Formation energy: calculated and measured

CoSO4·H2O (C2/c)
- calculated, r2SCAN+U+rVV10: -1.416 eV/atom
- calculated, r2SCAN+rVV10: -1.358 eV/atom
- calculated, r2SCAN: -1.32 eV/atom
- calculated, r2SCAN+U: -1.432 eV/atom
- calculated, PBE: -1.111 eV/atom
- lab: -1199 kJ/mol for CoH2SO5, or -1.381 eV/atom (formation enthalpy, 298.15 K, compiled experimental value)

Co2C (Pnnm)
- calculated, PBEsol: 0.016 eV/atom
- calculated, PBE: 0.105 eV/atom
- calculated, HSE06: 0.597 eV/atom
- calculated, r2SCAN: 0.251 eV/atom
- calculated, LDA: -0.037 eV/atom
- lab: 16.72 kJ/mol, or 0.057764 eV/atom (formation enthalpy, 298 K)
- lab: 16.8 kJ/mol, or 0.058 eV/atom (formation enthalpy, 298 K)
- lab: 16.7 kJ/mol, or 0.0577 eV/atom (formation enthalpy, 298 K)
- lab: 4 kcal/mol, or 0.0578 eV/atom (formation enthalpy, orthorhombic, 298 K)

cotunnite-type SrH2 (Pnma)
- calculated, PBE0: -0.617 eV/atom
- calculated, LDA: -0.708 eV/atom
- calculated, PBE: -0.542 eV/atom
- calculated, HSE06: -0.598 eV/atom
- calculated, PBEsol: -0.594 eV/atom
- lab: -42.3 kcal/mol, or -0.611 eV/atom (formation enthalpy, distorted PbCl2 type)
- lab: -180 kJ/mol, or -0.622 eV/atom (formation enthalpy, orthorhombic)
- lab: -180.3 kJ/mol, or -0.6229 eV/atom (formation enthalpy, 298 K)

MoS2 (P63/mmc)
- calculated, r2SCAN: -0.977 eV/atom
- calculated, HSE06+D3: -0.971 eV/atom
- calculated, r2SCAN+D4: -0.976 eV/atom
- calculated, r2SCAN+rVV10: -0.968 eV/atom
- calculated, LDA: -1.016 eV/atom
- lab: -275 kJ/mol, or -0.95 eV/atom (formation enthalpy, 298 K)
- lab: -65.8 kcal/mol, or -0.951 eV/atom (formation enthalpy, 298 K)

CsCl-type IrAl
- calculated, LDA: -0.965 eV/atom
- calculated, PBEsol: -0.926 eV/atom
- calculated, PBE0: -1.217 eV/atom
- calculated, HSE06: -1.17 eV/atom
- calculated, r2SCAN: -1.037 eV/atom
- lab: -185.5 kJ/mol, or -0.9613 eV/atom (formation enthalpy, powder, direct synthesis calorimetry)

MnV2O6 (C2/m)
- calculated, PBEsol: -2.225 eV/atom
- calculated, PBE: -2.183 eV/atom
- calculated, r2SCAN+U: -2.33 eV/atom
- lab: -477.9 kcal/mol, or -2.303 eV/atom (formation enthalpy, powder, 298.15 K, from the elements, solution calorimetry)

PtGa (P213)
- calculated, a learned potential, on a structure that the potential relaxed and DFT didn't, by a learned potential, on a structure that it relaxed and DFT didn't: -0.71 eV/atom
- lab: -115 kJ/mol, or -0.594 eV per atom (formation enthalpy, give or take 0.024, by direct synthesis calorimetry)
- lab: -114.6 kJ/mol, or -0.5939 eV/atom (formation enthalpy, 298 K, direct synthesis calorimetry)

La5Pb4 (Pnma)
- calculated, r2SCAN: -0.836 eV/atom
- calculated, r2SCAN+rVV10: -0.829 eV/atom
- lab: -621.3 kJ/mol, or -0.7155 eV/atom (formation enthalpy, 300 K, direct isoperibol calorimetry)
- lab: -622 kJ/mol, or -0.716 eV per atom (formation enthalpy, give or take 0.022, at 300 K, by direct isoperibol calorimetry)
- lab: -621.4 kJ/mol, or -0.7156 eV/atom (formation enthalpy, direct isoperibol calorimetry)

α-W2C (P-3m1)
- calculated, r2SCAN+rVV10: 0.052 eV/atom
- calculated, HSE06: 0.045 eV/atom
- calculated, r2SCAN: 0.066 eV/atom
- calculated, revTPSS: -0.015 eV/atom
- calculated, PBEsol: -0.027 eV/atom
- lab: -26.4 kJ/mol, or -0.0912 eV/atom (formation enthalpy, 298 K)

NiMoO4 (C2/m)
- calculated, r2SCAN+U: -1.736 eV/atom
- lab: -251.3 kcal/mol, or -1.816 eV/atom (formation enthalpy, 298 K)

PuOBr (P4/nmm)
- calculated, PBEsol: -2.685 eV/atom
- calculated, r2SCAN: -2.924 eV/atom
- calculated, r2SCAN+U: -2.987 eV/atom
- calculated, r2SCAN+rVV10: -2.927 eV/atom
- lab: -870 kJ/mol, or -3.0057 eV/atom (formation enthalpy, 298 K, derived from reaction data)
- lab: -212.4 kcal/mol, or -3.0702 eV/atom (formation enthalpy, 298 K)
- lab: -870.1 kJ/mol, or -3.006 eV/atom (formation enthalpy, 298.15 K, NEA critical review)

DyCl3 (C2/m)
- calculated, r2SCAN: -2.632 eV/atom
- calculated, r2SCAN+rVV10: -2.68 eV/atom
- lab: -989 kJ/mol, or -2.56 eV/atom (formation enthalpy, monoclinic AlCl3 type, 298 K, calorimetry)
- lab: -976.2 kJ/mol, or -2.529 eV/atom (formation enthalpy)

SrO2 (I4/mmm)
- calculated, r2SCAN: -2.088 eV/atom
- calculated, PBEsol: -1.983 eV/atom
- calculated, LDA: -2.256 eV/atom
- calculated, PBE: -1.874 eV/atom
- calculated, HSE06: -1.903 eV/atom
- lab: -153.6 kcal/mol, or -2.22 eV/atom (formation enthalpy, 298 K)

α-quartz SiO2 (P3221)
- calculated, LDA: -3.132 eV/atom
- calculated, PBE: -2.774 eV/atom
- calculated, LAK: -3.07 eV/atom
- calculated, r2SCAN: -3.022 eV/atom
- calculated, HSE06: -2.972 eV/atom
- lab: -910.4 kJ/mol, or -3.145 eV/atom (formation enthalpy, α-quartz, single crystal, 298 K)
- lab: -910.86 kJ/mol, or -3.1468 eV/atom (formation enthalpy, low quartz, 298.15 K, fluorine combustion calorimetry)
- lab: -910.9 kJ/mol, or -3.147 eV/atom (formation enthalpy, low quartz (α-quartz), 298 K)
- lab: -910.94 kJ/mol, or -3.1471 eV/atom (formation enthalpy, alpha, 298 K)

triclinic MoO3·H2O
- calculated, r2SCAN: -1.613 eV/atom
- calculated, r2SCAN+D4: -1.633 eV/atom
- calculated, r2SCAN+rVV10: -1.635 eV/atom
- lab: -1046 kJ/mol for H2MoO4, or -1.5487 eV/atom (formation enthalpy, white form)
- lab: -250 kcal/mol for H2MoO4, or -1.549 eV/atom (formation enthalpy, white, 298 K)
- lab: -256.9 kcal/mol for H2MoO4, or -1.591 eV/atom (formation enthalpy, 298 K, white form)

NbCl5 (C2/m)
- calculated, r2SCAN+rVV10: -1.579 eV/atom
- lab: -797.7 kJ/mol, or -1.378 eV per atom (formation enthalpy, at 298 K)
- lab: -787 kJ/mol, or -1.36 eV/atom (formation enthalpy, 298 K)
- lab: -797.1 kJ/mol, or -1.377 eV/atom (formation enthalpy, 298 K)
- lab: -798 kJ/mol, or -1.38 eV/atom (formation enthalpy)